Simulation summary

- tetragonal O₂Zr, at 1.5 GPa: PET-MAD-S 1.6 (machine-learned potential) atomic volume 11.2 A^3/atom [measured: O2Zr (P42/nmc) at ambient pressure: volume = 11.13 Å³/atom (diffraction)]
- B2 CaTl: revPBE atomic volume 31.4 A^3/atom [measured: volume = 28.47 Å³/atom (diffraction)]
- AuO₂Sb (space group P3m1, trigonal): DFT (PBE) atomic volume 18.0 A^3/atom
- B₃Ru₂ (space group P6₃/mmc, hexagonal): DFT (LDA) atomic volume 9.1 A^3/atom [measured: volume = 9.36 Å³/atom (diffraction)]
- HgK (space group P1̄, triclinic), +3% isotropic strain within the (001) plane: DFT (PBEsol) atomic volume 37.1 A^3/atom [measured: unstrained HgK (P-1): volume = 36.73 Å³/atom (diffraction)]
- low cristobalite (O₂Si): WC atomic volume 12.9 A^3/atom [measured: volume = 14.27 Å³/atom (296 K, diffraction)]
- Fe₁₁Ni (space group P6̄m2, hexagonal): DFT (PBEsol) (remark: doubtful) atomic volume 9.9 A^3/atom
- GeSi (space group Pmma, orthorhombic): DFT (PBE) atomic volume 22.1 A^3/atom
- Pb3Zr2TiO9 (space group Amm2), at 6 GPa: DFT (r2SCAN) atomic volume 13.4 A^3/atom
- GaInO₃ (space group R3̄, rhombohedral), -0.5% strain applied along the [11̄00] axis: DFT (PBEsol) atomic volume 11.2 A^3/atom [measured: unstrained GaInO3 (P63/mmc): volume = 11.42 Å³/atom (diffraction)]
- InN₂Sc (space group R3̄m, rhombohedral): DFT (PBEsol) atomic volume 11.8 A^3/atom
- CSi (space group P6₃mc, hexagonal): DFT (r2SCAN) atomic volume 10.3 A^3/atom [measured: CSi (R3m): volume = 10.33 Å³/atom (diffraction)]
- Ag₈KY (space group C2/m, monoclinic), -3% isotropic strain within the (001) plane: DFT (PBE) atomic volume 22.8 A^3/atom
- TaMn2B6 (space group P6/mmm): DFT (PBEsol) atomic volume 7.9 A^3/atom
- HfN₂W (space group P6̄m2, hexagonal), at 2 GPa: DFT (PBEsol) atomic volume 10.6 A^3/atom
- ScGaN2 (space group P4/mmm), at 12 GPa: SevenNet-0 (machine-learned potential) atomic volume 10.2 A^3/atom
- GaIn₂PSb₂ (space group I4̄m2, tetragonal): DFT (PBEsol) atomic volume 29.4 A^3/atom
- C₅GeSi₄ (space group R3m, rhombohedral): rev-vdW-DF2 atomic volume 10.8 A^3/atom
- Pt3NiGe2Si2 (space group Pm), -2.4% uniaxial strain along [001]: DFT (r2SCAN) atomic volume 14.9 A^3/atom
- As₃BiCu₄S₄ (space group Pm, monoclinic): SevenNet-l3i5 (machine-learned potential) atomic volume 20.9 A^3/atom
- CdTe, +1% strain applied along the [111] axis: MACE-MPA-0+D3(BJ) (machine-learned potential) atomic volume 35.2 A^3/atom [measured: unstrained CdTe (F-43m): volume = 34.01 Å³/atom (diffraction)]
- Sc7Cl10 (space group C2/m), -0.5% biaxial strain in the (001) plane: SevenNet-l3i5 (machine-learned potential) atomic volume 26.2 A^3/atom [measured: unstrained Sc7Cl10 (C2/m): volume = 23.71 Å³/atom (diffraction)]
- W3Mo5N8 (space group P-6m2), -0.75% biaxial strain in the (0001) plane: MACE-MPA-0 (machine-learned potential) atomic volume 9.8 A^3/atom
- AsNb₂P (space group Imm2, orthorhombic), -0.5% strain applied along the [100] axis: MACE-MPA-0 (machine-learned potential) atomic volume 16.5 A^3/atom